compound	symmetry	system	method	calculated direct gap Eg,dir [eV]	observed
WMoS2Se2	Cm, #8	2D sheet, 2L	HSE06@PBE	2.006	WMoS2Se2 (alloy, P63/mmc): optical gap 1.74 eV (nanostructure, UV-Vis absorbance)
tungsten molybdenum oxide (WMoO6)	Pm, #6	-	HSE06@PBE	3.980	-
zinc-blende GaN	F-43m	(110) surface, 15.9 Å film	HSE06@PBE	2.815	bulk GaN (zincblende, F-43m): band gap 3.3 eV (0 K, direct)
delafossite copper indium oxide(11-20) surface	R-3m, #166	6.7 Å slab	HSE	1.442	-
AlSb (aluminium antimonide)	-	(110) slab, ca. 9 Å thick	HSE06@PBE	1.801	-
CsCl-type rubidium bromide	Pm-3m, #221	-	PBE+D3	4.335	RbBr (rocksalt, Fm-3m): band gap 7.4 eV
Ge (germanium)	P43212, #96	(001) slab, 8.9-Å-thick slab passivated with hydrogen	HSE06@PBE	1.851	-
scandium aluminum nitride (ScAlN2)	R-3m, #166	(10-10) slab, 4.4 Å slab	HSE	1.016	-
indium gallium arsenide (InGaAs2)	P3m1, #156	(11-20) slab, 8.3 Å slab	HSE	1.933	bulk Ga0.5In0.5As (alloy, F-43m): band gap 0.75 eV
Al2B3P5(010) surface	Cm, #8	3.4 Å slab	HSE06@PBE	2.444	-
AlGa2N3	Fmm2	sheet, 2 layers	PBEsol0	4.138	AlGa2N3 (alloy, P63mc): band gap 4.09 eV (film, photoluminescence peak)
Al4GeO8	C2/m	(001) surface, 15.2 Å film	HSE06@PBE	3.642	-
hafnium tin sulfide (Hf2SnS6)	C2/m, #12	2D sheet, 2L	r2SCAN+D3(BJ)	1.874	-
scheelite-type SrMoO4	I41/a	(001) surface, 9.1 Å film	r²SCAN	4.143	-
tetragonal AGS(110) surface	-	10.0 Å slab	GGA-PBEsol	1.710	bulk AgGaS2 (I-42d): band gap 2.73 eV
Ga2S3	Imm2	-	HSE	2.744	Ga2S3 (Cc): band gap 3.2 eV
Ge2Sc2Se5	P-3m1, #164	2D sheet, 2L	rev-vdW-DF2	0.894	-
In2SeS	R3m, #160	-	SCAN	0.793	-
theta-aluminium oxide(100) surface	-	11.6 Å slab	HSE06@PBE	6.222	bulk Al2O3 (hR10, R-3c): band gap 8.7 eV (ceramic, >99% purity)
rock-salt MgS	Fm-3m	(001) surface, 12.9 Å film	HSE06@PBE	4.268	-
ZrTiP2Cl2	Pm	-	r2SCAN+D3(BJ)	1.805	-
Ruddlesden-Popper dibarium stannate(001) surface	-	13.3 Å slab	vdW-DF-cx	2.453	-
hafnium zirconium sulfide (HfZr2S6)	P-3m1, #164	(11-20) slab, 7.0 Å slab	HSE	1.994	-
Tl2BiSbSe4	C2/m	(010) surface, 10.5 Å film	HSE	0.226	-